With DFT-LDA, we obtain for GaAl2P2As (space group P3m1) a volume of 20.8 Å³ per atom.
With GGA-PBEsol, we obtain for TiWMoIr (space group F-43m) a volume of 15.0 Å³ per atom.
With GFN1-xTB (tight binding), we obtain for Ga3AlP2As2 (space group R3m) (+2% biaxial strain in the (11-20) plane) a volume of 23.3 Å³ per atom.
Calculations on NaLiSrBr4 (space group Cm) with WC yield a volume of 30.8 Å³ per atom.
Calculations on KAgZn3O4 (space group Cm) (+0.8% biaxial strain in the (010) plane) with r²SCAN yield a volume of 13.6 Å³ per atom.
With PET-OMAD-S (machine-learned potential), we obtain for In4N2PAs (space group I-4) (+3% biaxial strain in the (001) plane) a volume of 20.7 Å³ per atom.
Calculations on NbVMo4 (space group Cmmm) with HISS yield a volume of 15.2 Å³ per atom.
With AM05+U, we obtain for LuMn2Sb2 (space group P-3m1) a volume of 22.1 Å³ per atom.
With GGA-PBEsol, we obtain for AuNiIn (space group F-43m) a volume of 18.9 Å³ per atom.
Calculations on Co2Pt8ZnCd (space group I4/mmm) with HSE yield a volume of 15.0 Å³ per atom.
Calculations on InPSSe3 (space group P1) with GGA-PBEsol yield a volume of 26.4 Å³ per atom.
With r2SCAN+D4, we obtain for Cs3SbS3 (space group R3m) a volume of 37.2 Å³ per atom.
Calculations on Ga3AlAs2Sb2 (space group R3m) (+2% uniaxial strain along [1-100]) with GAM yield a volume of 28.4 Å³ per atom.
With r²SCAN, we obtain for Li2CdSiSe2STe (space group Cm) a volume of 24.5 Å³ per atom.
With GGA-PBEsol, we obtain for Ru7Al (space group Fmm2) a volume of 13.4 Å³ per atom.
With HSE, we obtain for Sn5PbC4Ge2 (space group P1) a volume of 19.9 Å³ per atom.
With GGA-PBEsol, we obtain for CuInSn (space group R-3m) a volume of 21.0 Å³ per atom.
With GGA-PBEsol, we obtain for CoAgTe4 (space group P2/m) a volume of 24.0 Å³ per atom.
With SevenNet-0 (machine-learned potential), we obtain for Zr2Nb2CN (space group P2/m) a volume of 15.4 Å³ per atom.
When unstrained In2S3 (R-3c) is measured, the volume is 21.83 Å³/atom (diffraction). Calculations on In2S3 (space group R-3c) (-2% biaxial strain in the (11-20) plane) with GGA-PBEsol yield a volume of 21.5 Å³ per atom.
Experimentally, unstrained Li3NbO4 (C2/m) has a volume of 9.39 Å³/atom (20 K, diffraction). With r2SCAN+D3(BJ)-ATM, we obtain for lithium orthoniobate (space group I4/mmm) (-1.5% biaxial strain in the (110) plane) a volume of 8.6 Å³ per atom.
Calculations on Pb2CdS2Se (space group P-3m1) with GGA-PBEsol yield a volume of 24.4 Å³ per atom.
With r²SCAN, we obtain for MgRuTe (space group F-43m) a volume of 19.9 Å³ per atom.
Calculations on SrAg2AlGe (space group C2) with r2SCAN+rVV10 yield a volume of 21.4 Å³ per atom.